Calculated properties

[PET-OMat-S (machine-learned potential)] Ba2 Ca1 Cu1 Sr1 (No. 123): bulk elastic modulus = 13 GPa
[DFT (LDA)] S6 Sn2 Zr1 (No. 148): bulk elastic modulus = 39 GPa
[DFT-PBEsol] As1 Bi1 Mg2 P2 (No. 1): bulk elastic modulus = 30 GPa
[CHGNet 0.3.0 (machine-learned potential)] Hg2 Mo1 O8 W1 (No. 5): bulk elastic modulus = 50 GPa
[DFT-PBEsol] Cd3 Pb1 Se2 Te2 (No. 38): bulk elastic modulus = 39 GPa
[HISS+SOC] C2 Cu1 Na1 (No. 123): bulk elastic modulus = 44 GPa
[PET-OMat-S (machine-learned potential)] F1 Li2 O2 Rh1 (No. 164): bulk elastic modulus = 98 GPa
[PET-OMAD-S (machine-learned potential)] Hf3SnO8 (P-43m): bulk elastic modulus = 221 GPa
[SevenNet-l3i5 (machine-learned potential)] Ge1 Pt2 Si1 Ti2 (No. 115): bulk elastic modulus = 150 GPa
[DFT-PBEsol] hcp Re (No. 194): bulk elastic modulus = 401 GPa; vs measured: bulk modulus = 368 GPa
[PET-OMat-S (machine-learned potential)] Mo1 P4 Ta2 W1 (No. 38): bulk elastic modulus = 205 GPa
[DFT-PBEsol] W5NbAl2 (P-4m2): bulk elastic modulus = 252 GPa
[DFT-PBEsol] Ge1 Mo1 Ti1 (No. 25): bulk elastic modulus = 185 GPa
[MACE-MPA-0 (machine-learned potential)] Au1 Cd1 Ni1 Sr1 (No. 160): bulk elastic modulus = 47 GPa
[DFT-PBEsol] C1 Ga2 O1 (No. 166): bulk elastic modulus = 172 GPa
[PET-OMat-S (machine-learned potential)] Zr4AuZn3 (P4/mmm): bulk elastic modulus = 107 GPa
[SevenNet-0 (machine-learned potential)] C2 Sc1 Ta1 (No. 160) (remark: doubtful: the cell is unstable against strain in DFT): bulk elastic modulus = 204 GPa
[PET-OMAD-S (machine-learned potential)] Cl6 Na1 Rb1 Sr2 (No. 146): bulk elastic modulus = 21 GPa
[HSE03] As1 Ge1 Ru2 Y1 (No. 107): bulk elastic modulus = 155 GPa
[DFT (LDA)] Bi2STeBr2 (P3m1): bulk elastic modulus = 28 GPa
[HSEsol] Al1 Ca1 Ni4 (No. 216): bulk elastic modulus = 141 GPa
[PET-OMat-S (machine-learned potential)] Mn4 Os1 Ta1 (No. 216): bulk elastic modulus = 263 GPa
[DFT-PBEsol] In1 Lu2 S3 Sc6 (No. 12): bulk elastic modulus = 68 GPa
[PBEsol+D3(BJ)-ATM] F6 Mg1 Sn1 (No. 225): bulk elastic modulus = 79 GPa
[DFT-HSE06] Ag2 La1 Sn2 Sr1 (No. 164): bulk elastic modulus = 48 GPa
[DFT (LDA)] ordered GeSe0.5Te0.5 (No. 160): bulk elastic modulus = 44 GPa; vs measured: GeSe0.5Te0.5 (alloy, R3m): bulk modulus = 43 GPa (synchrotron powder XRD in a diamond anvil cell)
[MACE-MPA-0 (machine-learned potential)] La3 Rh4 Y1 (No. 8): bulk elastic modulus = 80 GPa
[MACE-MPA-0 (machine-learned potential)] Ce1 Cl6 Cs1 K2 (No. 146): bulk elastic modulus = 11 GPa
[PET-OMat-S (machine-learned potential)] Mg3 Se3 Te1 Zn1 (No. 6): bulk elastic modulus = 44 GPa
[PET-OMat-S+D3(BJ) (machine-learned potential)] Cl6 Na2 Th1 (No. 162): bulk elastic modulus = 12 GPa
[DFT-HSE06] Ni1 Rh1 Y1 (No. 187): bulk elastic modulus = 122 GPa
[DFT-HSE06] Cu1 Mg3 Zn2 (No. 38): bulk elastic modulus = 45 GPa